Crystal	Symmetry	System	Theory	Remark	Result	expt.
CaF2	Fm-3m	(111) plane strained biaxially by -0.5%	HSE06@PBE	-	calculated bandgap energy 9.9 eV	unstrained CaF2 (Fm-3m): band gap = 11.92 eV
Co2Pd4Ge2Si	Pm	-	DFT (PBEsol)	doubtful: it includes the strain energy of another functional's geometry	E_form -0.4 eV per atom	-
MgZnSi2O6	Cm	(100) plane strained biaxially by +0.5%	DFT-LDA	-	strain energy 0.533 meV/atom; mean biaxial stress (tension positive) 1.736 GPa	-
CoRh	C2/m	-	DFT (PBE)	-	theoretical density 10.61 g/cm3; mean distance to the closest neighbouring atom 2.546 Å; lattice parameter a 8.708 Å; b-axis lattice constant 2.646 Å; unit cell dimension c 4.491 Å; lattice angle β of the conventional cell 101.6 degrees	-
Zn2SeTe	-	sheet	DFT (PBEsol)	-	mean distance to the closest neighbouring atom 2.589 Å; thickness t measured between outermost atomic centres 3.556 Å; lattice parameter a 3.661 Å; b-axis lattice constant 7.464 Å; mean Zn-site bond distance (CN = 5) 2.687 Å	-
Sn2GeSi2	R3m	+2% biaxial strain in the (0001) plane, other dimensions held	DFT (PBEsol)	-	calculated bandgap energy 0.0 eV	-
Ca3ZrSn2O9	Cmmm	-	r2SCAN meta-GGA	doubtful	harmonic mean of the directional hole effective masses 1.206 mₑ	-
CoPdF4	Cmmm	(001) plane strained biaxially by +0.5%	DFT (PBE)	-	first-shell F bond distance (max.) 2.230 Å; ε⊥ (normal to the (001) plane) 0.110 %	-
TiHfC2	P63mc	-	r2SCAN meta-GGA	doubtful: it includes the strain energy of another functional's geometry	E_form -0.5 eV per atom	-
ZrB12	Fm-3m	-	rSCAN	-	calculated bandgap energy 0.0 eV	band gap = 0 eV (a metal, no gap)
Ga5AlP3As3	Pm	(010) plane strained biaxially by +3.6%	PBEsol+D3(BJ)	-	calculated smallest direct gap 0.284 eV	-
cubic diamond (C)	-	-	PBEsol+D3(BJ)	-	calculated bandgap energy 4.0 eV	band gap = 5.47 eV (diamond, 300 K)
HfZr2Nb2N5	I4mm	at 20 GPa	MS2	-	density of electronic states g(E) within roughly 0.2 eV on either side of the Fermi level 0.316 states/eV per atom	-
SnGeSi12	R3m	(0001) plane strained biaxially by +1.5%	DFT (PBEsol)	-	ε⊥ (normal to the (0001) plane) -0.693 %	-
HgCdC2O6	R-3	+4.5% biaxial strain in the (0001) plane	DFT (PBE)	doubtful	strain energy 19.97 meV/atom	-
InGaNBi	P3m1	shear strain of +3.38% between the [11-20] and [1-100] directions	DFT (PBE)	-	density of electronic states g(E) within roughly 0.2 eV on either side of the Fermi level 0.204 states/eV per atom; mean Fermi speed 9.397 10⁵ m/s	-
La2YLuO6	P3m1	P3m1 order with 30% unlike pairs	DFT (PBE)	-	E_form -3.5 eV per atom	-
Mo2S3Se	C2/m	+1.6% biaxial strain in the (100) plane	DFT-LDA	-	harmonic mean of the directional hole effective masses 0.685 mₑ	-
In3PSb2	I4/mmm	at 1 GPa	r2SCAN meta-GGA	-	density of electronic states g(E) within roughly 0.2 eV on either side of the Fermi level 0.538 states/eV per atom	-
Ca2VN3	C2/c	at 4 GPa	DFT (PBEsol)	-	wavenumber of the lowest-lying optical phonon at the Brillouin zone centre (negative if imaginary) 78.39 1/cm; mean clamped-ion dielectric constant 7.174; isotropically averaged refractive index n(λ → ∞) 2.678	-
PbFe2TiO6	R3	-	DFT (PBEsol)	-	largest atomic spin magnetic moment 3.635 μ_B	-
GaAl4BN6	P3m1	-	PET-OMat-S (machine-learned potential)	-	cell volume per atom 10 A^3/atom	-
Cs2RbI3	I4/mmm	-	DFT (PBE)	-	bulk modulus 8 GPa	-
SrPbZr2O6	I-42m	+3% uniaxial strain along [100]	DFT (PBEsol)	-	cell volume per atom 14 A^3/atom	-
NaSn2As2	R-3m	(0001) plane strained biaxially by +1%	PET-OMat-S (machine-learned potential)	-	cell volume per atom 27 A^3/atom	unstrained NaSn2As2 (R-3m): volume = 25.55 Å³/atom (diffraction)
AuCu3-type ScIn3	Pm-3m	-1.5% biaxial strain in the (111) plane	DFT (PBEsol)	-	cell volume per atom 22 A^3/atom	unstrained ScIn3 (Pm-3m): volume = 22.18 Å³/atom (diffraction)
Mo2Se3Te	P3m1	+1% biaxial strain in the (0001) plane, other dimensions held	PBE+D3(BJ)	-	calculated smallest direct gap 1.012 eV	Mo2Se3Te (alloy, P63/mmc): optical gap = 1.42 eV (1 layer, photoluminescence peak)
CoVSe4	Cmmm	at 10 GPa	DFT-LDA	-	density of electronic states g(E) within roughly 0.2 eV on either side of the Fermi level 0.679 states/eV per atom	-
ScYAl2O6	R32	-	DFT (PBEsol)	-	E_form -3.4 eV per atom	-
ZrSn3S8	R-3m	-3% uniaxial strain along [0001]	HSE06@PBE	-	calculated bandgap energy 1.5 eV	-
BaK2S2	P-3m1	-	DFT (PBE)	-	E_form -1.4 eV per atom	-
NiO	R-3m	-	DFT (PBEsol)	-	Voigt–Reuss–Hill shear modulus 77.28 GPa; Hill-averaged Young's modulus 207.9 GPa; c11 324.6 GPa; c12 165.7 GPa; c13 186.3 GPa; c33 288.5 GPa	shear modulus = 90.77 GPa (298 K, Voigt-Reuss-Hill average of measured pseudocubic elastic constants), Young's modulus = 231.9 GPa (single crystal, 298 K, Voigt-Reuss-Hill average of measured pseudocubic elastic constants)